Calculated properties

Li$_{2}$AuBi (Fm-3m)
functional: RPBE
density of states within about 0.2 eV of the Fermi level: 0.351 states/eV per atom
mean Fermi velocity: 9.500 10⁵ m/s

MgSn$_{2}$O$_{4}$ (C2/m)
functional: DFT-LDA
shortest distance from Sn to another atom: 1.981 Å

LiNiVO4 (Cmcm), +1.8% shear strain between [010] and [100]
functional: PET-OMat-S (machine-learned potential)
energy relative to the unstrained cell: 0.527 meV/atom
shear stress: 0.859 GPa

PbCdGeS$_{4}$ (I-4), +1.2% biaxial strain in the (001) plane
functional: DFT (PBEsol)
lattice constant a: 6.632 Å
lattice constant c: 8.654 Å
density: 4.541 g/cm³
mean distance to the nearest neighbour: 2.361 Å
shortest distance from Cd to its first shell of neighbours: 2.520 Å
longest distance from Cd to its first shell of neighbours: 2.520 Å

NiAs-type CrTe (P63/mmc)
functional: DFT (PBE)
remark: not the ground state
volume: 22 Å³/atom
measured: volume = 21.31 Å³/atom (diffraction)

α-NiMoO$_{4}$ (C2/m)
functional: PBE+U
volume: 13 Å³/atom

Cd$_{3}$Zn$_{3}$S$_{4}$Se$_{2}$ (P3m1)
functional: DFT (PBE)
volume: 24 Å³/atom

face-centered cubic Ti
functional: r2SCAN meta-GGA
elastic constant C44: 66.48 GPa
Poisson's ratio (Hill average): 0.343
longitudinal speed of sound in a polycrystal: 5.985 km/s
transverse speed of sound in a polycrystal: 2.927 km/s
elastic Debye temperature: 378.0 K
measured: Ti (P63/mmc): Poisson's ratio = 0.32 (commercially pure), longitudinal speed of sound = 6.07 km/s (298 K), transverse speed of sound = 3.125 km/s (polycrystal, 295 K); Ti (phase not stated): Debye temperature = 420 K (calorimetric, from low-temperature heat capacity)

BaGeO$_{2}$, 2D slab
functional: WC
hole mass (harmonic mean over directions): 1.882 m_e

MgGeO$_{3}$ (C2/m), +1.5% biaxial strain in the (001) plane
functional: DFT (PBEsol)
longest distance from Ge to its first shell of neighbours: 1.744 Å
strain normal to the (001) plane: -1.345 %

TeCl$_{2}$ (P4$_{2}$/mnm)
functional: GLLB-SC
hole mass (harmonic mean over directions): 2.248 m_e

tetragonal GeO$_{2}$, +6.75% shear strain between [100] and [001]
functional: DFT (PBE)
mean electronic relative permittivity: 4.375
long-wavelength refractive index (mean over directions): 2.092
measured: unstrained GeO2 (P42/mnm): electronic permittivity = 4.4 (along c); unstrained GeO2 (tetragonal, rutile, P42/mnm): refractive index = 2.05

RuSi (P2$_{1}$3), on the lattice of CoSi
functional: MACE-MPA-0 (machine-learned potential)
bulk modulus: 468 GPa

GaSb-I, -0.8% uniaxial strain along [001]
functional: PET-OMAD-S+D3(BJ) (machine-learned potential)
energy relative to the unstrained cell: 0.238 meV/atom
uniaxial stress, positive in tension: -0.351 GPa

HfRuN$_{2}$ (P4/mmm)
functional: PET-OMat-S (machine-learned potential)
volume: 11 Å³/atom

SrAl$_{2}$HfO$_{6}$ (R32), at 8 GPa
functional: DFT-LDA
remark: doubtful
hole mass (harmonic mean over directions): 1.125 m_e

HfSi5N8 (Pm)
functional: r2SCAN meta-GGA
computed band gap: 3.3 eV

InAl$_{2}$AsBi$_{2}$ (Cm)
functional: DFT (PBE)
formation energy: -0.1 eV/atom

AuBr (P42/ncm), -1.5% uniaxial strain along [100]
functional: HSE06@PBE
computed smallest direct gap: 2.349 eV

YTaO$_{4}$ (P-4m2)
functional: DFT (PBEsol)
remark: doubtful
electron effective mass: 0.65 m_e

ordered Na$_{0.5}$Li$_{2.5}$Bi (P3m1), on the lattice of NaLi5Sb2
functional: DFT (PBEsol)
mean distance to the nearest neighbour: 2.768 Å
mean distance from the Bi site to its 11 nearest neighbours: 2.954 Å

ordered Mo$_{0.5}$W$_{0.5}$S$_{2}$ (P-6m2)
functional: rev-vdW-DF2
volume: 18 Å³/atom

Ti$_{5}$Fe$_{4}$Sb$_{4}$ (R3m)
functional: DFT (PBE)
formation energy: -0.4 eV/atom

Pb2BrI3 (P3m1)
functional: PBE+D3(BJ)
elastic constant C13: 9.44 GPa
elastic constant C33: 18.22 GPa
elastic constant C44: 6.25 GPa
Poisson's ratio (Hill average): 0.299